Q: What does HSE06 give for cesium lead chloride (Cs₂PbCl₄) (space group I4/mmm)?
A: The calculated band-gap energy is 3.44 eV.

Q: What does r2SCAN give for magnesium gold arsenide (MgAu₄As₂) (space group R3̄m)?
A: The density is 8.94 g/cm³, the E_compound − E_competing phases is 166 meV/atom and the cohesion energy is 3.11 eV per atom.

Q: What does r2SCAN+U give for lithium molybdenum oxide (LiMo₂O₄) (space group Imma)?
A: The formation energy per atom is -2.02 eV per atom.

Task: estimate the r2SCAN+rVV10 result for bismuth gallium oxide (Bi₃GaO₆) (space group R3).
Answer: magnetization M 0.00 μB per atom

Task: estimate the r2SCAN+rVV10 result for cobalt trifluoride (space group Fd3̄m).
Answer: V/N 15.8 Å^3/atom
In the lab, CoF3 (R-3c) shows a volume of 12.09 Å³/atom (diffraction).

Q: What does r2SCAN+rVV10 give for thorium monoarsenide (space group Fm3̄m)?
A: The V/N is 26.9 Å^3/atom.
When it is measured, the volume is 26.62 Å³/atom (diffraction).

Q: What does PBE give for BHf₂N (space group Cmcm)?
A: The formation energy per atom is -1.21 eV per atom.

Task: estimate the r2SCAN result for calcium neptunium oxide (CaNp₂O₆) (space group C2/c).
Answer: formation energy per atom -3.39 eV per atom

Task: estimate the r2SCAN fit to orders result for BaCoMnOS2 (space group P21/m) (transition: Néel).
Answer: θ_CW (fit to energies of magnetic configurations) -1220 K, magnon bandwidth from energy mapping 97 meV and magnon velocity from energy mapping 34.6 km s⁻¹

Q: What does AFQMC on cohesion (against r2SCAN) give for SD-Li₂NO₂P?
A: The AFQMC correction to the cohesive energy is 0.04 eV per atom.

Task: estimate the PBE0 result for Na2SiO3 (space group Cmc21).
Answer: calculated smallest direct gap 6.75 eV, density 2.63 g/cm³ and E_compound − E_competing phases -46 meV/atom
Measurements on it find a density of 2.61 g/cm³ (orthorhombic, 293 K).

Q: What does HSE06 give for B₃O₆Sb (space group C2)?
A: The calculated band-gap energy is 5.28 eV.

Q: What does r2SCAN give for rhenium nitride (Re₂N) (space group P6₃/mmc)?
A: The density is 18.74 g/cm³, the E_compound − E_competing phases is 41 meV/atom, the cohesion energy is 6.68 eV per atom and the density of states at the Fermi energy is 0.33 per eV per atom.

Task: estimate the r2SCAN result for rubidium chromium iodide (RbCrI₃) (space group P1̄).
Answer: formation energy per atom -1.04 eV per atom

Q: What does r2SCAN give for hafnium nickel silicide (HfNi₄Si₂) (space group P4₂/mnm) (NM calculation)?
A: The V/N is 12.3 Å^3/atom.

Task: estimate the PBE result for magnesium aluminum chromium oxide (MgAlCr₂O₆) (space group R3).
Answer: magnetization M 0.00 μB per atom